IrLa$_2$Ba (space group R$\bar{3}$m), -1% (0001) biaxial strain; DFT (PBEsol); mean atomic volume: 37.9 A^3/atom
thiourea (thiocarbamide) (space group Pnma), +2.4% uniaxial deformation along [001]; B3PW91; calculated lowest direct bandgap: 5.026 eV
Ge$_4$Sn$_2$S$_3$Te$_3$ (space group P3m1); DFT (PBEsol); mean atomic volume: 24.1 A^3/atom
IrBa$_2$O$_4$ (space group I4/mmm), -1% (001) biaxial strain; r2SCAN meta-GGA; perpendicular strain ε$_⊥$ along the (001) normal: 0.633 %
AlFe$_2$B$_2$ MAB phase; DFT (PBEsol); unit-cell parameter a: 2.895 Å; cell parameter along the b axis: 11.00 Å; unit-cell edge length c: 2.795 Å; density: 5.983 g/cm3; mean NN distance: 1.996 Å; shortest B–neighbor distance in the first coordination shell: 1.743 Å [lab value: a = 2.917, b = 11.033, c = 2.866 Å (single crystal, 293 K, single-crystal X-ray diffraction, on the paper's own axes)]
W$_2$NbCN$_2$ (space group Amm2), -2% uniaxial deformation along [100]; DFT (PBEsol); mean atomic volume: 10.2 A^3/atom
In$_2$Ti$_5$ (space group C2/m), -2% uniaxial deformation along [001]; r2SCAN meta-GGA; maximum distance from Ti to its first-shell neighbors: 3.208 Å; average transverse strain: 0.733 %
Al$_2$In$_3$P$_3$As$_2$ (space group R3m), -3.6% (0001) biaxial strain; HSE06 hybrid DFT; mean atomic volume: 23.3 A^3/atom
AuTi$_4$AsC$_2$ (space group P$\bar{6}$m2); DFT (PBEsol); ΔE$_f$: -0.84 eV per atom
TeAsCl (space group P3m1); rev-vdW-DF2; bulk modulus: 32 GPa
AlGaCo (space group P4$_2$/mmc), +2% uniaxial deformation along [001]; HSE06 hybrid DFT; calculated bandgap: 0.00 eV
HgMg$_4$S$_2$Te$_3$ (space group Cm); HSE06 hybrid DFT; avg. NN distance at the Mg site (4 neighbors): 2.666 Å
scandium orthophosphate (space group P6$_2$22), in the AlPO$_4$ lattice; evGW@r2SCAN; calculated lowest direct bandgap: 8.765 eV
YNi4InAl2 (space group R-3m); r2SCAN meta-GGA; C33: 90.56 GPa; C44: 34.07 GPa; Poisson's ratio (Hill): 0.290; longitudinal sound velocity v$_l$ (polycrystalline): 4.700 km/s; polycrystalline transverse sound velocity: 2.558 km/s; Θ$_D$ (elastic): 340.0 K
SnMn$_4$C$_2$As (space group P$\bar{6}$m2); DFT-LDA (remark: not the ground state); net spin moment: 0.72 μB/atom
Ag4Ga3 (space group I4mm); BEEF-vdW; calculated bandgap: 0.00 eV
Hf2WS5Te (space group P3m1); rVV10; C44: 12.85 GPa; Poisson's ratio (Hill): 0.244
Cu$_2$CeLaGe$_2$ (space group P$\bar{6}$m2); DFT-LDA; mean atomic volume: 19.8 A^3/atom
SnAg$_3$ (space group P6$_3$/mmc); DFT (PBEsol); mean atomic volume: 18.2 A^3/atom [lab value: SnAg3 (Pmmn): volume = 18.49 Å³/atom (diffraction)]
ordered AlTe$_{0.5}$S$_{0.5}$ (space group P4/mmm); PET-OMat-S (machine-learned potential); mean atomic volume: 21.8 A^3/atom
InHf$_2$Te$_4$ (space group P2/m); DFT (PBEsol); mean atomic volume: 31.8 A^3/atom
CoAu5In2Bi2 (space group P3m1); r2SCAN meta-GGA; unit-cell parameter a: 4.486 Å; unit-cell edge length c: 12.55 Å; density: 12.84 g/cm3; mean NN distance: 2.751 Å; shortest Au–neighbor distance in the first coordination shell: 2.731 Å; maximum distance from Au to its first-shell neighbors: 3.524 Å
HgZn$_3$MnZr (space group R3m), +1.6% uniaxial deformation along [0001]; DFT (PBEsol); net spin moment: 0.22 μB/atom
AgAu (space group P2$_1$/m); DFT (PBEsol); density: 15.06 g/cm3; mean NN distance: 2.849 Å; unit-cell parameter a: 2.849 Å; cell parameter along the b axis: 4.734 Å; unit-cell edge length c: 4.984 Å; β angle of the conventional unit cell: 90.43 °